First-principles data

In experiments on unstrained Cu3AsS4 (Pmn21), the band gap is 1.28 eV (powder, diffuse reflectance absorption edge).
Task: estimate the optB86b-vdW result for Cu₃AsS₄ (Pmn2₁) (+1% equibiaxial strain in (001)).
Answer: calculated band gap 0.0 eV

Task: estimate the r2SCAN result for TiSi₃C₄ (P3m1).
Answer: calculated band gap 1.2 eV

When PtSe2 (1T, P-3m1) is measured, the band gap is 0.62 eV (film, bilayer, scanning tunneling spectroscopy).
Task: estimate the LDA result for CdI2-type platinum diselenide (+2.4% biaxial strain in (0001), no Poisson relaxation).
Answer: calculated band gap 0.0 eV

Q: What does vdW-DF2 give for SbGaAlN3 (Cc)?
A: The calculated band gap is 1.3 eV.

Q: What does PBEsol give for TiWRu₂N₂ (P4mm)?
A: The calculated band gap is 0.0 eV.

As measured, ZnF2 (P42/mnm) has a band gap of 7.0 eV.
Task: estimate the PBE0@PBE result for α-PbO2-type zinc fluoride.
Answer: calculated band gap 6.9 eV

Q: What does HSEsol give for In2GaN2Sb (Imm2)?
A: The calculated band gap is 0.0 eV.

Q: What does B3LYP give for Sn3Si5 (P-43m) (on the lattice of Si5Ge3)?
A: The calculated band gap is 1.5 eV.

Experimentally, unstrained HfO2 (monoclinic, P21/c) has a band gap of 6.0 eV (approximate).
Task: estimate the PBE result for monoclinic hafnia (+1.5% biaxial strain in (001), no Poisson relaxation).
Answer: calculated band gap 4.0 eV

In experiments on MoSe2 (3-layer polytype, R3m), the optical gap is 1.51 eV (nanostructure, 2 layers, photoluminescence).
Q: What does GFN1-xTB (tight binding) give for 3R-molybdenum diselenide (-1.5% equibiaxial strain in (0001)) (remark: doubtful: it relaxed to a cell whose proportions differ from the given one's by over 8%)?
A: The calculated band gap is 1.1 eV.

Experiment gives B6P (R-3m) a band gap of 3.3 eV (boron carbide type, 300 K, indirect, E perpendicular to c, optical absorption).
Q: What does r2SCAN give for B6P (R-3m)?
A: The calculated band gap is 2.7 eV.

Q: What does HSE06 give for a sheet of InBiPF?
A: The calculated band gap is 0.8 eV.

Task: estimate the PW91+U result for ordered W₀.₇₅Mo₀.₂₅O₃ (P4) (-1% equibiaxial strain in (001)).
Answer: calculated band gap 1.0 eV

Task: estimate the HSEsol result for InGa₂As₂Sb (P3m1).
Answer: calculated band gap 0.0 eV

In the lab, unstrained GaAs (zincblende, F-43m) shows a band gap of 1.42 eV (300 K, spectroscopic ellipsometry).
Q: What does PBEsol give for zinc-blende gallium arsenide (-0.8% equibiaxial strain in (001)) (remark: doubtful: the gap is so narrow that the bands may be crossed or inverted)?
A: The calculated band gap is 0.1 eV.

Q: What does PBE give for Li₂FeCuO₄ (I4̄m2)?
A: The calculated band gap is 0.0 eV.

Q: What does LDA give for MnFe₅ (P3̄m1)?
A: The calculated band gap is 0.0 eV.

Task: estimate the GW (G0W0@PBE) result for SnWO₅ (Pm).
Answer: calculated band gap 1.9 eV

Q: What does PBE give for ordered Hg₀.₈Zn₀.₂Se (R3m) (-2% [0001] uniaxial strain)?
A: The calculated band gap is 0.0 eV.

In experiments on InAs0.5Sb0.5 (alloy, zinc blende, F-43m), the band gap is 0.11 eV (film, 5 K, magneto-infrared transmission).
Q: What does rVV10 give for CuPt-ordered InAs₀.₅Sb₀.₅?
A: The calculated band gap is 0.0 eV.

Q: What does HSE06@PBE give for ordered Hf₀.₅Zr₀.₅O₂ (P4̄m2) (+3.6% biaxial strain in (001), no Poisson relaxation)?
A: The calculated band gap is 5.6 eV.

Q: What does vdW-DF-cx give for TiMo (Pm-3m)?
A: The calculated band gap is 0.0 eV.

Q: What does mBJ give for Li4NaF5 (I4/mmm) (+2.25% shear strain between [001] and [100])?
A: The calculated band gap is 11.5 eV.

Q: What does PBE give for MnRh₂Lu (Fm3̄m)?
A: The calculated band gap is 0.0 eV.

As measured, MoSeS (P3m1) has a band gap of 1.96 eV (film, 1 layer, 13 K, scanning tunnelling spectroscopy).
Task: estimate the GLLB-SC result for MoSeS (P-3m1) (+3.6% biaxial strain in the (0001) plane, other dimensions held).
Answer: calculated band gap 0.6 eV

Task: estimate the HSE06 result for Pb2SnTiO6 (P4mm).
Answer: calculated band gap 3.5 eV

Measurements on GaInO3 (β-Ga2O3 type, C2/m) find a band gap of 3.3 eV (approximate).
Q: What does r2SCAN give for GaInO₃ (R3̄)?
A: The calculated band gap is 2.4 eV.

Q: What does GLLB-SC give for ordered Ge₀.₅Si₀.₅O₂ (Cmmm) (+1.6% [100] uniaxial strain)?
A: The calculated band gap is 5.3 eV.

Q: What does rSCAN give for ordered Ga₀.₅Al₀.₅As₀.₂₅P₀.₇₅ (Fmm2)?
A: The calculated band gap is 1.8 eV.

Q: What does r2SCAN give for ScLuGa₂O₆ (P3̄m1) (lattice fixed to that of ScLuAl₂O₆)?
A: The calculated band gap is 3.6 eV.

In the lab, MgZn2O3 (alloy, P63mc) shows a band gap of 3.99 eV (film, optical transmission).
Q: What does HSE06@PBE give for MgZn₂O₃ (Imm2) (+2% equibiaxial strain in (001))?
A: The calculated band gap is 3.1 eV.

Task: estimate the rev-vdW-DF2 result for Cu₆SnMoS₈ (Pm) (+1% biaxial strain in (001), no Poisson relaxation) (remark: doubtful: the gap is so narrow that the bands may be crossed or inverted).
Answer: calculated band gap 0.1 eV